DFT results

At the r²SCAN level, orthorhombic Li$_{12}$O$_5$N$_2$ [No. 47] shows a calculated band-gap energy of 1.38 eV.
At the r2SCAN+rVV10 level, NaC8 [P2/m] shows a calculated band-gap energy of 0.00 eV.
At the r²SCAN level, triclinic Tm$_4$Y$_2$S$_9$ [No. 2] (remark: 4f levels left out) shows a calculated band-gap energy of 2.58 eV.
At the r²SCAN level, orthorhombic TbHf$_3$Ni$_4$ [No. 25] (remark: 4f levels left out) shows a calculated band-gap energy of 0.00 eV.
According to DD-r2SCANH with spin-orbit coupling, rhombohedral ScI$_3$ [No. 148] has a calculated band-gap energy of 3.40 eV.
According to r2SCAN+rVV10, orthorhombic CsCdSbTe$_2$S [No. 36] has a calculated band-gap energy of 1.03 eV.
At the HSE06 level, La2ScAlO6 [R-3] shows a calculated band-gap energy of 6.14 eV.
According to an optimally tuned hybrid with spin-orbit coupling, orthorhombic Mg$_2$HfO$_4$ [No. 74] has a calculated band-gap energy of 7.34 eV.
As measured, Ga2Te5 (I4/m) has a smallest direct gap of 1.36 eV (film, optical absorption corrected for scattering). According to HSE06, tetragonal Ga$_2$Te$_5$ [No. 87] has a calculated band-gap energy of 1.64 eV.
In the lab, LiF (Fm-3m) shows a band gap of 13.6 eV (direct). At the GW (G₀W₀@r2SCAN) level, hexagonal LiF [No. 187] (start: r²SCAN) shows a calculated band-gap energy of 14.50 eV.
According to HSE06, tetragonal CsSr$_2$Cl$_5$ [No. 140] has a calculated band-gap energy of 6.78 eV.
According to GGA-PBE, hexagonal LiMn$_6$Bi$_6$ [No. 189] has a calculated band-gap energy of 0.00 eV.
According to r2SCAN+rVV10, triclinic Cu$_2$O(SO$_4$) [No. 2] has a calculated band-gap energy of 1.04 eV.
At the GGA-PBE level, CuPO3 [I-4m2] shows a calculated band-gap energy of 2.31 eV.
According to DD-RSH-CAM with spin-orbit coupling, orthorhombic Rb$_2$AgAs [No. 63] has a calculated band-gap energy of 2.20 eV.
At the HSE06 level, trigonal kalsilite (KAlSiO$_4$) shows a calculated band-gap energy of 6.34 eV.